Q: What does r2SCAN give for NiCa₂N₂ (No. 12) (remark: without LO-TO splitting)?
A: The highest zone-center phonon is 686 cm-1.

Q: What does PBEsol give for Tl₄CdSb₄S (No. 160) (remark: without LO-TO splitting)?
A: The highest zone-center phonon is 238 cm-1.

Q: What does HSE06 give for NiPtGe₂Si₂ (No. 166) (remark: without LO-TO splitting)?
A: The highest zone-center phonon is 303 cm-1.

Task: estimate the PBEsol result for Rb₂H₂S (No. 15) (on the lattice of K2H2S) (remark: without LO-TO splitting).
Answer: highest zone-center phonon 3961 cm-1

When In0.5Ga0.5P (alloy, F-43m) at ambient pressure is measured, the highest zone-centre phonon is 372 cm⁻¹ (infrared transmission).
Task: estimate the N12 result for ordered In₀.₅Ga₀.₅P (No. 65) (at 3 GPa) (remark: without LO-TO splitting).
Answer: highest zone-center phonon 406 cm-1

Q: What does r2SCAN give for La3O4I (P4/mmm) (on the lattice of La3O4At) (remark: without LO-TO splitting)?
A: The highest zone-center phonon is 508 cm-1.

Task: estimate the HSE06 result for Al₃Co₄Ge (No. 123) (remark: doubtful; without LO-TO splitting).
Answer: highest zone-center phonon 354 cm-1

Task: estimate the HSE03 result for AlNiCo₂ (No. 123) (-3% uniaxial strain along [110], other dimensions held) (remark: without LO-TO splitting).
Answer: highest zone-center phonon 366 cm-1

Task: estimate the r2SCAN result for Pd₄Mo (No. 166) (remark: without LO-TO splitting).
Answer: highest zone-center phonon 240 cm-1

Task: estimate the optB88-vdW result for Ga₃PdIr₂ (No. 123) (remark: without LO-TO splitting).
Answer: highest zone-center phonon 223 cm-1

Q: What does PBEsol give for SnCa₂O₄ (No. 55) (at 9 GPa) (remark: without LO-TO splitting)?
A: The highest zone-center phonon is 633 cm-1.

Q: What does PBEsol give for CuCd2GaTe4 (I-42m) (remark: without LO-TO splitting)?
A: The highest zone-center phonon is 191 cm-1.